{"compound": "monoclinic AuInO2F2(100)", "space_group": "#10", "method": "r2SCAN+rVV10", "semilocal ionisation energy [eV]": 7.48, "semilocal electron affinity [eV]": 6.03}
{"compound": "tetragonal Rb2Cu2HfSe4", "space_group": "#132", "method": "r²SCAN", "density [g/cm³]": 5.42, "energy above competing phases [meV/atom]": 2, "cohesive energy [eV/atom]": 4.00}
{"compound": "CaHg2In", "space_group": "Fm-3m", "system": "(110) surface", "method": "r²SCAN", "remark": "on (110), next to Ca", "barrier to splitting gaseous CO2 in r2SCAN [eV]": 0.64, "barrier to splitting adsorbed CO2 in r2SCAN [eV]": 1.38, "transition-state energy for splitting CO2 in r2SCAN [eV]": 0.64, "energy of CO2's fragments side by side in r2SCAN [eV]": 0.50}
{"compound": "ε-NbN", "space_group": "#194", "method": "r²SCAN", "shear modulus [GPa]": 76, "experimental value": "NbN (hexagonal epsilon-NbN, P63/mmc): shear modulus = 200.5 GPa (ceramic, 300 K, ultrasonic interferometry)"}